Calculated properties

compound & space group & system & method & cell volume per atom [Å3/atom] & experimental value \\
\hline
C3 U2 V1 & R-3m, no. 166 & - & r²SCAN & 12.5 & - \\
ZnReF6 & R-3 & - & r²SCAN & 13.0 & - \\
Ag1 Al3 Th2 & P6/mmm, no. 191 & - & r²SCAN & 23.3 & - \\
K1 Li1 Ni1 O2 & P4/nmm, no. 129 & - & r²SCAN & 16.2 & - \\
B2 K2 O13 S3 & P1, no. 1 & - & r²SCAN & 15.6 & - \\
Ca2 Cu1 Fe1 O3 Se1 & P4/nmm, no. 129 & - & r²SCAN & 14.1 & - \\
tetragonal praseodymium orthovanadate & I4$_{1}$/amd, no. 141 & - & r²SCAN & 14.8 & - \\
NbF4 & C2/m & no spin & r²SCAN+rVV10 & 12.8 & - \\
ordered Ba$_{0.5}$Ca$_{0.5}$Se & R-3m, no. 166 & - & PBE & 31.4 & - \\
Bi2 Mn1 & I4/mcm, no. 140 & - & r²SCAN+rVV10 & 24.7 & - \\
As6 Fe5 Ni1 & Cm, no. 8 & - & r²SCAN & 14.5 & - \\
As1 K1 Se2 & Cc, no. 9 & - & r²SCAN & 32.4 & As1 K1 Se2 (P1): volume = 30.79 Å³/atom (diffraction) \\
Ag1 Lu1 Se2 & P-42$_{1}$m, no. 113 & - & r²SCAN+rVV10 & 23.2 & - \\
Pt2C2O2Cl3 & P1 & no spin & r²SCAN+D4 & 20.3 & - \\
Be2 Pd1 Pt1 & I4/mmm, no. 139 & - & r²SCAN & 11.2 & - \\
Li2MnGeO4 & Pmn21 & - & r²SCAN+U & 11.1 & - \\